First-principles data

With r2SCAN, we obtain for CuSn₂Sb₃ [Cc] a V/N of 31.7 Å^3/atom.
Calculations on Sr₂CuO₂I [R3̄m] with PBEsol yield a V/N of 23.2 Å^3/atom.
With r2SCAN, we obtain for Mg₄SSe₂Te [C222] (ordered, space group C222) a V/N of 26.9 Å^3/atom.
Calculations on Au4CuSn4 [I-42m] with MACE-MPA-0 (machine-learned potential) yield a V/N of 22.8 Å^3/atom.
Calculations on Ga4P3N [Pm-3m] with GFN1-xTB (tight binding) yield a V/N of 16.9 Å^3/atom.
Calculations on BiNbO₄ [Cmc2₁] (-1% strain applied along the [100] axis) with PET-OMat-S (machine-learned potential) yield a V/N of 14.7 Å^3/atom. In the lab, unstrained BiNbO4 (P-1) shows a volume of 13.55 Å³/atom (diffraction).
Calculations on spinel CuRh2S4 [Fd-3m] with PBEsol yield a V/N of 16.4 Å^3/atom. Experimentally, it has a volume of 16.76 Å³/atom (diffraction).
Calculations on Rh (+2.4% strain applied along the [111] axis) with r2SCAN yield a V/N of 13.9 Å^3/atom. When unstrained Rh (Fm-3m) is measured, the volume is 13.75 Å³/atom (diffraction).
Calculations on Mg₂SnSiN₄ [I4̄2m] (at a pressure of 4.5 GPa) with TPSS yield a V/N of 11.9 Å^3/atom.
With SevenNet-l3i5 (machine-learned potential), we obtain for BaYZn₂Ga₂ [P3̄m1] a V/N of 24.7 Å^3/atom.
Calculations on Y₂IrZn [P4/mmm] with PBEsol yield a V/N of 20.6 Å^3/atom.
Calculations on Ta₂Ir₅Co [Amm2] (biaxial ε_∥ = +1%, (001) plane) with PBEsol yield a V/N of 14.4 Å^3/atom.
With rMS-RPBEl, we obtain for VRuGa [P6₃/mmc] a V/N of 13.7 Å^3/atom.
Calculations on Y₂Ga₂Se [R3̄m] (biaxial ε_∥ = +3%, (0001) plane) with PET-MAD-S 1.6 (machine-learned potential) yield a V/N of 23.1 Å^3/atom.
With HSE06, we obtain for ilmenite LiNbO₃ (+2.25% strain applied along the [11̄00] axis) a V/N of 11.2 Å^3/atom. In experiments on unstrained LiNbO3 (R-3), the volume is 11.26 Å³/atom (diffraction).
With LDA, we obtain for HgF [I4/mmm] a V/N of 17.0 Å^3/atom. Experimentally, it has a volume of 18.25 Å³/atom (diffraction).